{"formula": "Mo2Ni3Ge", "sg": "P63/mmc", "case": "no spin", "xc": "DFT (r2SCAN)", "shear modulus [GPa]": 126, "Young's modulus [GPa]": 325}
{"formula": "Mn4Sb3As", "sg": "P-6m2", "xc": "DFT (r2SCAN)", "shear modulus [GPa]": 33, "Young's modulus [GPa]": 81}
{"formula": "Ti7TaC8", "sg": "Fm-3m", "xc": "DFT (r2SCAN)", "shear modulus [GPa]": 206, "Young's modulus [GPa]": 494}
{"formula": "Na5AgO4", "sg": "C2/m", "xc": "DFT (r2SCAN)", "shear modulus [GPa]": 24, "Young's modulus [GPa]": 63}
{"formula": "SbAsSe3", "sg": "Pnma", "xc": "r2SCAN+rVV10", "shear modulus [GPa]": 17, "Young's modulus [GPa]": 43}
{"formula": "metaboric acid", "sg": "P21/c", "xc": "r2SCAN+rVV10", "shear modulus [GPa]": 26, "Young's modulus [GPa]": 61}
{"formula": "TiAg3", "sg": "P4/nmm", "xc": "DFT (r2SCAN)", "shear modulus [GPa]": 36, "Young's modulus [GPa]": 97}
{"formula": "ZrSiO4", "sg": "I41/amd", "xc": "DFT (r2SCAN)", "shear modulus [GPa]": 107, "Young's modulus [GPa]": 276, "experiment": "shear modulus 98.5 GPa (zircon, 293 K, resonant ultrasound spectroscopy), Young's modulus 165 GPa (zircon, ceramic, 298 K)"}
{"formula": "NdFeRu", "sg": "Imma", "xc": "DFT (r2SCAN)", "shear modulus [GPa]": 32, "Young's modulus [GPa]": 89}
{"formula": "Ta3BeB3", "sg": "Cmcm", "xc": "DFT (r2SCAN)", "shear modulus [GPa]": 223, "Young's modulus [GPa]": 526}
{"formula": "Y6In3O", "sg": "Cmc21", "xc": "DFT (r2SCAN)", "shear modulus [GPa]": 25, "Young's modulus [GPa]": 65}
{"formula": "AlSiO3(OH)", "sg": "P21/c", "xc": "r2SCAN+rVV10", "shear modulus [GPa]": 132, "Young's modulus [GPa]": 314}
{"formula": "Nb4V2Si5", "sg": "Ibam", "xc": "DFT (r2SCAN)", "shear modulus [GPa]": 130, "Young's modulus [GPa]": 323}
{"formula": "Hf3Te2", "sg": "I4/mmm", "xc": "r2SCAN+rVV10", "shear modulus [GPa]": 38, "Young's modulus [GPa]": 94}
{"formula": "calcium metasilicate", "sg": "P21/c", "xc": "DFT (r2SCAN)", "shear modulus [GPa]": 48, "Young's modulus [GPa]": 124}
{"formula": "silicon monoselenide", "sg": "Pnma", "xc": "r2SCAN+rVV10", "shear modulus [GPa]": 18, "Young's modulus [GPa]": 42}